First-principles data

| Formula | Symmetry | Case | experiment | Theory | Remark | Result |
|---|---|---|---|---|---|---|
| TiNbGe4 (110) surface | F222, #22 | film 6.6 angstroms in thickness | - | MACE-MPA-0 (machine-learned potential) | - | surface energy σ 1.46 J/m2 |
| NbSe2 | P6_3/mmc, #194 | ultrathin sheet, number of layers: 1 | - | PBE+D3(BJ) | - | mean nearest-neighbour distance 2.599 Å; vertical distance between the top and bottom atoms 3.367 Å; unit-cell parameter a 3.429 Å |
| Sr2NiTeO6 | I4/m, #87 | K_Sr defect, 1/10 substitution | - | DFT-r2SCAN | not the ground state; doubtful: the moment doesn't fit the electron count, so bands are partly filled on this k-mesh | total spin magnetic moment of the cell 10.85 μB; highest spin moment of any atom 1.734 μB |
| Ga3As2Sb (100) surface | I-4m2, #119 | film 8.2 angstroms in thickness | - | MACE-MPA-0 (machine-learned potential) | - | surface energy σ 0.48 J/m2 |
| LiSi2N3 | Cmc21 | (110) surface, 9.1 Å film | - | PBE+D3(BJ) | doubtful: it includes the strain energy of another functional's geometry | surface energy σ 2.17 J/m2 |
| NbSnPtSe6 | - | ultrathin sheet | - | DFT-PBEsol | - | ΔHf -0.45 eV/atom |
| Ga2NAs (11-20) surface | P3m1, #156 | film 5.4 angstroms in thickness | - | MACE-MPA-0 (machine-learned potential) | - | surface energy σ 0.36 J/m2 |
| CaZnF4 | I41/a | (001) surface, 11.2 Å film | - | DFT-PBE | - | surface energy σ 0.40 J/m2 |
| ScAl2InO6 | R3, #146 | - | - | SevenNet-l3i5 (machine-learned potential) | - | ΔHf -2.73 eV/atom |
| YCI | C2/m, #12 | - | - | DFT-PBEsol | doubtful: it includes the strain energy of another functional's geometry | ΔHf -1.01 eV/atom |
| zinc-blende CdS | F-43m | (110) surface, 6.2 Å film | - | DFT-PBE | - | mean nearest-neighbour distance 2.502 Å; vertical distance between the film's topmost and bottommost nuclei 4.437 Å; shortest interatomic contact 2.476 Å |
| beta-KBiS2 (11-20) surface | - | film 12.3 angstroms in thickness | - | RPBE | doubtful: it includes the strain energy of another functional's geometry | surface energy σ 0.22 J/m2 |
| ordered Sn0.5Ge0.5O2 | Pmn2_1, #31 | neutral Sn_Ge defect, 24-atom host supercell | - | DFT-PBEsol | - | mean radial displacement of the defect's first coordination shell (positive outward) 0.108 Å; greatest distance moved by any host atom 0.137 Å |
| cristobalite-like GeSe2 | I-42d | - | GeSe2 (amorphous): optical gap = 2.2 eV (optical absorption) | DFT (LDA) | - | computed bandgap energy 1.24 eV |
| MnFe2Co | Imm2, #44 | - | - | PET-OMat-S (machine-learned potential) | - | arithmetic mean of the Voigt and Reuss shear moduli 83.25 GPa; polycrystalline Young's modulus (Hill) 208.5 GPa |
| V2Cl3Br3 | - | S substituting for Cl in a sheet, 16.7% S | - | DFT-r2SCAN | doubtful: the cells may differ in a second way, such as a distortion that only some of them made, so their differences needn't come from the stated change | relative change in area per atom -4.375 % |
| ordered Ga0.6Al0.4P0.8As0.2 | Cm, #8 | neutral H_i defect, relative to the pure elements, supercell of 30 atoms | - | DFT-PBEsol | - | energy of formation 1.74 eV |
| NbSiAs (100) surface | P4/nmm, #129 | film 8.7 angstroms in thickness | - | DFT-PBE | doubtful: it includes the strain energy of another functional's geometry | surface energy σ 1.82 J/m2 |
| CaSi2 | C2/m, #12 | Sr_Ca defect, 1/12 substitution | - | DFT-PBEsol | - | substitution energy E_sub 0.27 eV |
| 4H-Ag | P63/mmc | (0001) surface, 12.1 Å film | - | DFT-PBE | - | mean nearest-neighbour distance 2.917 Å; vertical distance between the film's topmost and bottommost nuclei 9.647 Å; shortest interatomic contact 2.917 Å |
| Nb2CP | P63/mmc | B substituting for C, 1 in 8 | - | DFT-r2SCAN | - | DOS near EF (about ±0.4 eV) 0.318 states/eV per atom |
| cristobalite-type BPO4 | I-4, #82 | Si_B defect, 1/5 substitution | - | DFT-r2SCAN | doubtful | substitution energy E_sub 3.85 eV |
| B1 HfN (001) surface | - | film 4.5 angstroms in thickness | - | DFT-PBEsol | - | mean nearest-neighbour distance 2.221 Å; vertical distance between the film's topmost and bottommost nuclei 2.345 Å; shortest interatomic contact 2.221 Å |
| Ga5AlN6 | Cm, #8 | - | - | DFT-PBEsol | - | computed max. energy gap near EF 2.062 eV; computed E_LUMO − E_HOMO 2.062 eV |
| orthorhombic YMnO3 | Pnma | - | YMnO3 (P63cm): volume = 12.49 Å³/atom (diffraction) | DFT-PBEsol | - | mean atomic volume 11.0 Å³ per atom |
| ordered InP0.5Sb0.5 (11-20) surface | R3m, #160 | film 6.6 angstroms in thickness | - | DFT-PBEsol | - | mean nearest-neighbour distance 2.604 Å; vertical distance between the film's topmost and bottommost nuclei 5.195 Å; shortest interatomic contact 2.512 Å |
| HfTiN2 | C2/m | (010) surface, 4.6 Å film | - | DFT-r2SCAN | - | DOS near EF (about ±0.2 eV) 0.614 states/eV per atom |
| TaSiC2 | P6_3mc, #186 | neutral Si_i defect, 32-atom host supercell | - | revPBE | - | DOS near EF (about ±0.4 eV) 0.338 states/eV per atom |
| V2CO2 | I-4m2, #119 | ultrathin sheet, number of layers: 1 | - | DFT (LDA) | - | magnetization M 0.14 Bohr magnetons per atom |
| PdNiZn2 | Pmmm | Cd substituting for Pd, 1 in 8 | - | DFT-r2SCAN | - | DOS near EF (about ±0.4 eV) 0.320 states/eV per atom |
| Hf2CN | R-3m, #166 | - | - | DFT-PBEsol | - | unit-cell parameter a 3.224 Å; c lattice constant 15.79 Å |
| chalcopyrite AgGaS2 | I-42d | (110) surface, 8.0 Å film | - | DFT-r2SCAN | - | surface energy σ 0.45 J/m2 |